Simulation summary

We ran LDA (VWN) on YTaO4 (space group P-4m2) (remark: doubtful) and found that its average electron effective mass is 0.65 m_0.
We ran WC on TaMn2Al (space group Fm-3m) and found that its theoretical band-gap energy is 0.00 eV.
We ran PBE on L12 Au3Ni (space group Pm-3m) (at 8 GPa) and found that its atomic volume is 15.5 Å3/atom.
We ran PBE on B2 NiMn (space group Pm3̄m, cubic) and found that its total magnetic moment per atom is 2.21 μB/atom.
When Cd1 Mg2 O5 Zn2 (space group R3m, rhombohedral) (+2.25% biaxial strain in the (10-10) plane) is calculated with PBE, the atomic volume is 13.4 Å3/atom.
We ran r2SCAN on fcc Co and found that its density of states within about 0.2 eV of the Fermi energy is 0.669 states/eV per atom, its ⟨v_F⟩ is 5.363 10⁵ m/s, its spin polarization around the Fermi energy is -61.31 % and its maximum site-projected spin moment is 1.946 Bohr magnetons. As measured, Co (cubic close-packed (fcc), nanocrystalline, Fm-3m) has an ordered moment of 1.8 μB (film, 21.6 nm, for Co, 300 K, SQUID magnetometry).
When F3 Li1 V1 (space group R3̄, rhombohedral) (+1% biaxial strain in the (0001) plane, other dimensions held) is calculated with WC, the total magnetic moment per atom is 0.00 μB/atom.
We ran r2SCAN on Al2 Co1 Rh1 (space group Fm3̄m, cubic) and found that its atomic volume is 12.4 Å3/atom.
When a sheet of ZrSnS4 is calculated with PBEsol, the mean nearest-neighbor separation is 2.547 Å, the vertical distance between the top and bottom atoms is 2.932 Å, the lattice parameter a is 3.628 Å, the unit cell dimension b is 6.379 Å and the average of the 6 shortest interatomic distances from the Zr site is 2.566 Å.
When HfZrN2 (space group P4mm) is calculated with PW91 (remark: doubtful: it includes the strain energy of another functional's geometry), the enthalpy of formation is -2.00 eV/atom.
We ran PET-MAD-S 1.6 (machine-learned potential) on Ti2Ga (space group P63/mmc) and found that its atomic volume is 16.0 Å3/atom. As measured, it has a volume of 16.15 Å³/atom (diffraction).
We ran PBE0@PBE on Lu2O3 (space group R-3) and found that its theoretical band-gap energy is 6.57 eV. Measurements on Lu2O3 (Ia-3) find a band gap of 5.5 eV.